[DFT-PBE] AsIn2P [P-4m2]: volume = 28.0 Å³ per atom
[DFT-PBEsol] NaNO2 [Imm2]: volume = 13.3 Å³ per atom [measured: volume 13.92 Å³/atom (diffraction)]
[DFT-PBEsol] Li2O6SbTa [R-3]: volume = 10.5 Å³ per atom
[PBE+D3(BJ)] Al2SSe [R3m]: volume = 22.9 Å³ per atom
[SevenNet-l3i5 (machine-learned potential)] Mo-Cu-Al compound MoCuAl4 [I4/mmm]: volume = 17.8 Å³ per atom
[PET-MAD-S 1.6 (machine-learned potential)] indium gallium antimonide InGa2Sb3 [I-4m2]: volume = 30.9 Å³ per atom
[DFT-PBE] molybdenum tungsten oxide MoW2O9 [Cmmm]: volume = 15.3 Å³ per atom
[DFT-PBE] Au-Cu-Sn compound AuCuSn2 [Imm2]: volume = 21.6 Å³ per atom
[PET-MAD-S 1.6 (machine-learned potential)] S3Se2Te3Zn8 [Pm]: volume = 23.6 Å³ per atom
[DFT-PBEsol] Na-Cd compound NaCd [Pmmn]: volume = 24.1 Å³ per atom
[DFT-PBE] barium calcium titanium oxide Ba3CaTi4O12 [Im-3m]: volume = 12.7 Å³ per atom
[DFT-PBE] TiSnS4 [F222]: volume = 24.4 Å³ per atom
[DFT-PBE] ScBS2O [Cc]: volume = 15.1 Å³ per atom
[DFT-PBEsol] rhombohedral AlBiO3 [R3c]: volume = 11.0 Å³ per atom
[DFT-PBEsol] Ag-Cu-Sn compound Ag2CuSn [Pm]: volume = 16.8 Å³ per atom
[DFT-PBEsol] Ge2HfO16Si2Sn3 [C2]: volume = 10.1 Å³ per atom
[DFT-PBE] BST50 [R3m]: volume = 12.9 Å³ per atom
[DFT-PBE] strontium zirconium titanium oxide Sr2ZrTiO6 [P4/mmm]: volume = 13.4 Å³ per atom
[DFT-PBEsol] Na2TeO3 [P-3]: volume = 15.0 Å³ per atom [measured: Na2TeO3 (P21/c): volume 14.67 Å³/atom (diffraction)]
[PET-OMAD-S (machine-learned potential)] Al10As2Sb3P5 [Pm]: volume = 23.3 Å³ per atom
[PBE+D3(BJ)] Bi2InSbSe3Te3 [Cm]: volume = 29.9 Å³ per atom
[DFT-PBEsol] Hf3N6O2SZr3 [Cm]: volume = 12.5 Å³ per atom
[MACE-MPA-0+D3(BJ) (machine-learned potential)] LaYO3 [C2/m]: volume = 14.9 Å³ per atom
[vdW-DF-cx] C2SiSn [P-4m2]: volume = 13.2 Å³ per atom